{"compound": "HfSn2S5Se", "space_group": "P3m1", "method": "DFT-LDA", "calculated band gap [eV]": 0.61}
{"compound": "SnSi5C6", "space_group": "P3m1", "system": "at 6 GPa", "method": "PET-OMat-S (machine-learned potential)", "mean atomic volume [Å3/atom]": 11.1}
{"compound": "Ga8P7As", "space_group": "F-43m", "method": "GFN1-xTB (tight binding)", "mean atomic volume [Å3/atom]": 22.7}
{"compound": "GeBi4Te7", "space_group": "P-3m1", "method": "WC", "calculated band gap [eV]": 0.39, "experiment": "band gap = 0.21 eV (powder, temperature dependence of resistivity in the intrinsic region)"}
{"compound": "BaNbO2S", "space_group": "P4/mmm", "method": "MACE-MPA-0 (machine-learned potential)", "remark": "without LO-TO splitting", "maximum zone-center phonon frequency (no LO-TO splitting) [1/cm]": 349}
{"compound": "Cd2SeS", "space_group": "P-4m2", "method": "DFT (PBEsol)", "K0 [GPa]": 57}
{"compound": "TiAg", "space_group": "P4/nmm", "system": "lattice fixed to that of TiCu", "method": "DFT (PBE)", "near-Fermi-level density of states (DOS, window half-width ≈ 0.2 eV) [states/eV per atom]": 0.500}
{"compound": "WC-type molybdenum phosphide", "method": "DFT (PBE)", "wavenumber of the lowest-lying optical phonon at the Brillouin zone centre (negative if imaginary) [1/cm]": 392.3}
{"compound": "WN2", "space_group": "Fd-3m", "system": "+1.5% uniaxial strain along [001]", "method": "DFT (PBEsol)", "remark": "doubtful", "hole effective mass (harmonic mean over directions) [m₀]": 0.207}
{"compound": "Sn2GeSiO6", "space_group": "R3", "method": "HSE06@PBE", "calculated min. direct gap [eV]": 3.898}
{"compound": "Cu2InGaO4", "space_group": "P-3m1", "method": "DFT (PBE)", "K0 [GPa]": 130}
{"compound": "Ti4GeSi7", "space_group": "C2", "system": "+3.6% shear strain between [001] and [010]", "method": "DFT (PBE)", "near-Fermi-level density of states (DOS, window half-width ≈ 0.4 eV) [states/eV per atom]": 0.369, "strain energy per atom [meV/atom]": 3.865, "shear component of the stress tensor [GPa]": 2.446}
{"compound": "MgHg3O4", "space_group": "Pm", "method": "SevenNet-0+D3(BJ) (machine-learned potential)", "Hill shear modulus [GPa]": 10.32, "polycrystalline Young's modulus (Hill) [GPa]": 29.87, "Voigt-Reuss-Hill Poisson ratio ν_VRH": 0.448, "polycrystalline longitudinal elastic wave velocity vl [km s⁻¹]": 3.513, "transverse sound velocity vt of the polycrystalline aggregate [km s⁻¹]": 1.083, "elastic-constant Debye temperature TD [K]": 144.9}
{"compound": "InGaScAlO6", "space_group": "Cm", "system": "+3% uniaxial strain along [010]", "method": "r2SCANh", "remark": "doubtful: it includes the strain energy of another functional's geometry", "strain energy per atom [meV/atom]": 7.992}
{"compound": "In3PAs2", "space_group": "I-4m2", "method": "MACE-MPA-0 (machine-learned potential)", "Hill shear modulus [GPa]": 23.10, "polycrystalline Young's modulus (Hill) [GPa]": 61.18, "stiffness matrix element C11 [GPa]": 95.29, "stiffness matrix element C12 [GPa]": 29.96, "stiffness matrix element C13 [GPa]": 48.95, "stiffness matrix element C33 [GPa]": 75.74}
{"compound": "cassiterite (stannic oxide)", "method": "DFT (PBE)", "remark": "doubtful: it includes the strain energy of another functional's geometry", "E_f [eV per atom]": -1.64, "experiment": "formation enthalpy = -581 kJ/mol (cassiterite, 298 K)"}
{"compound": "Ga4B3Sb7", "space_group": "R3m", "method": "r2SCAN meta-GGA", "calculated density [g/cm^3]": 5.726, "average distance from each atom to its closest neighbor [angstrom]": 2.427, "length of lattice vector a [angstrom]": 4.072, "unit cell dimension c [angstrom]": 70.49, "mean distance between the boron site and the 4 closest atoms [angstrom]": 2.407}
{"compound": "LiMg2Ag", "space_group": "Fm-3m", "system": "+0.75% uniaxial strain along [111]", "method": "MACE-MPA-0 (machine-learned potential)", "mean atomic volume [Å3/atom]": 18.7}
{"compound": "W4Se5Te3", "space_group": "Cm", "method": "optB88-vdW", "E_f [eV per atom]": -0.34}
{"compound": "Sc2BiAlO6", "space_group": "R3", "system": "+6.75% shear strain between [11-20] and [0001]", "method": "DFT (PBE)", "hole effective mass (harmonic mean over directions) [m₀]": 2.308, "strain energy per atom [meV/atom]": 11.51, "shear component of the stress tensor [GPa]": 4.412}
{"compound": "Ba2CaNb3O9", "space_group": "Cmmm", "system": "[100] axis strained by +2%, remaining dimensions unchanged", "method": "DFT (PBEsol)", "average distance from each atom to its closest neighbor [angstrom]": 2.189, "minimum first-shell distance around Ba [angstrom]": 2.852, "maximum first-shell Ba–neighbour separation r_max [angstrom]": 2.928}
{"compound": "ZrGeSi", "space_group": "Fdd2", "method": "PET-MAD-S 1.6 (machine-learned potential)", "E_f [eV per atom]": -0.53}
{"compound": "Li16Sb2N8O", "space_group": "R-3", "method": "SevenNet-l3i5 (machine-learned potential)", "mean atomic volume [Å3/atom]": 10.0}
{"compound": "Mo4BCP2", "space_group": "P-3m1", "method": "DFT-LDA", "calculated band gap [eV]": 0.00}
{"compound": "CdZn2Sc2O6", "space_group": "R3m", "method": "r2SCAN meta-GGA", "hole effective mass (harmonic mean over directions) [m₀]": 1.026}
{"compound": "In3V3As8", "space_group": "Pm", "method": "DFT (PBE)", "near-Fermi-level density of states (DOS, window half-width ≈ 0.4 eV) [states/eV per atom]": 0.587, "spin polarization ratio near the Fermi energy [%]": 1.35, "maximum local spin moment [μ_B]": 0.460}
{"compound": "CdHgSSe", "space_group": "Pmm2", "system": "+1.2% biaxial strain parallel to (001)", "method": "PET-OMat-S (machine-learned potential)", "strain energy per atom [meV/atom]": 0.981, "mean in-plane stress σ∥ (positive = tensile) [GPa]": 0.461}
{"compound": "Cr2AlB2 MAB phase", "system": "+1% (100) biaxial strain, out-of-plane dimension fixed", "method": "DFT (PBEsol)", "near-Fermi-level density of states (DOS, window half-width ≈ 0.2 eV) [states/eV per atom]": 0.495, "strain energy per atom [meV/atom]": 3.203, "mean in-plane stress σ∥ (positive = tensile) [GPa]": 5.519}
{"compound": "RuAgO3", "space_group": "Fd-3m", "system": "+0.5% uniaxial strain along [111]", "method": "PET-OMAD-S (machine-learned potential)", "strain energy per atom [meV/atom]": 0.179, "longitudinal stress in uniaxial tension (+) or compression (−) [GPa]": 0.954}
{"compound": "GaAlN2", "space_group": "P3m1", "system": "+2% biaxial strain parallel to (0001)", "method": "PET-MAD-S 1.6 (machine-learned potential)", "mean atomic volume [Å3/atom]": 11.2}
{"compound": "Na5LiSe6", "space_group": "P-62m", "method": "DFT (PBEsol)", "length of lattice vector a [angstrom]": 7.849, "unit cell dimension c [angstrom]": 5.489, "calculated density [g/cm^3]": 3.378, "average distance from each atom to its closest neighbor [angstrom]": 2.705, "minimum first-shell distance around Na [angstrom]": 2.948, "maximum first-shell Na–neighbour separation r_max [angstrom]": 3.075}
{"compound": "BaCaSi4", "space_group": "C222_1", "system": "+2.25% (010) biaxial strain, out-of-plane dimension fixed", "method": "DFT (PBEsol)", "calculated band gap [eV]": 0.00}